First-principles data

With PBE+D3(BJ), we obtain for orthorhombic AlB2N2P (space group Imm2, #44) a density of states within about 0.2 eV of the Fermi energy of 0.091 states/eV per atom.
Calculations on cubic Mn3Ge (space group Pm-3m, #221) with LDA (VWN) yield a density of states within about 0.2 eV of the Fermi energy of 1.228 states/eV per atom, a mean carrier speed at the Fermi energy of 1.769 10⁵ m/s, a spin polarization around the Fermi energy of 61.25 % and a highest spin moment of any atom of 1.665 μB. As measured, it has an ordered moment of 0.87 μB (powder, for Mn, saturation magnetisation per Mn).
Calculations on Heusler CuNi2Sb with GGA-PBE yield a density of states within about 0.2 eV of the Fermi energy of 0.538 states/eV per atom, a mean carrier speed at the Fermi energy of 5.893 10⁵ m/s, a Voigt–Reuss–Hill shear modulus of 26.11 GPa, an aggregate Young's modulus Y (VRH) of 73.99 GPa, a single-crystal elastic constant C11 of 151.8 GPa and a single-crystal elastic constant C12 of 147.2 GPa.
Calculations on orthorhombic PtHfSi2 (space group Pmn21, #31) with PW91 yield a density of states within about 0.2 eV of the Fermi energy of 0.300 states/eV per atom.
With r²SCAN, we obtain for orthorhombic TiGeSi (space group Fdd2, #43) (+1.5% uniaxial strain along [010]) a density of states within about 0.2 eV of the Fermi energy of 0.357 states/eV per atom, an energy relative to the unstrained structure of 3.881 meV/atom and a uniaxial stress (tension positive) of 5.248 GPa.
With GGA-PBEsol, we obtain for TaSi (space group Fm-3m) a density of states within about 0.2 eV of the Fermi energy of 0.577 states/eV per atom and a mean carrier speed at the Fermi energy of 6.556 10⁵ m/s.
With r²SCAN, we obtain for cubic NiVSi (space group F-43m, #216) (on the lattice of TaNiSi) a density of states within about 0.2 eV of the Fermi energy of 1.212 states/eV per atom, a mean carrier speed at the Fermi energy of 1.308 10⁵ m/s, a spin polarization around the Fermi energy of 99.12 % and a highest spin moment of any atom of 1.087 μB.
Calculations on trigonal Ga3P2Sb (space group P3m1, #156) (-1% biaxial strain in the (0001) plane) with GGA-PBEsol yield a density of states within about 0.2 eV of the Fermi energy of 0.041 states/eV per atom, an energy relative to the unstrained structure of 2.447 meV/atom and a half-trace of the in-plane stress tensor (compression negative) of -1.611 GPa.
Calculations on Fe5Ni3 (space group Cmmm) (+2.4% biaxial strain in the (100) plane) with r²SCAN yield a density of states within about 0.2 eV of the Fermi energy of 0.750 states/eV per atom, a spin polarization around the Fermi energy of -65.93 % and a highest spin moment of any atom of 2.754 μB.
With TPSS, we obtain for trigonal Zr2MoC2N (space group P3m1, #156) a density of states within about 0.2 eV of the Fermi energy of 0.366 states/eV per atom.
With r²SCAN+D3(BJ), we obtain for monoclinic InSbTe3 (space group C2/m, #12) (remark: doubtful) a density of states within about 0.2 eV of the Fermi energy of 0.243 states/eV per atom.
Calculations on LaNiGa2 (space group Cmmm) (at 3 GPa) with GGA-PBEsol yield a density of states within about 0.2 eV of the Fermi energy of 0.717 states/eV per atom.
Calculations on Cu3Au-type PdCu3 with r²SCAN+rVV10 yield a density of states within about 0.2 eV of the Fermi energy of 0.338 states/eV per atom.
With WC, we obtain for Li (space group Im-3m) a density of states within about 0.2 eV of the Fermi energy of 0.477 states/eV per atom and a mean carrier speed at the Fermi energy of 8.416 10⁵ m/s.
Calculations on tetragonal Ni6CoMn (space group P4/mmm, #123) (-1% uniaxial strain along [001]) with GGA-PBE yield a density of states within about 0.2 eV of the Fermi energy of 1.144 states/eV per atom, a spin polarization around the Fermi energy of -65.01 %, a highest spin moment of any atom of 3.283 μB, an energy relative to the unstrained structure of 0.488 meV/atom and a uniaxial stress (tension positive) of -1.582 GPa.
Calculations on a two-dimensional crystal of TaHf2S2Se4 (-0.75% biaxial strain in its plane) with GGA-PBE yield a density of states within about 0.2 eV of the Fermi energy of 0.300 states/eV per atom.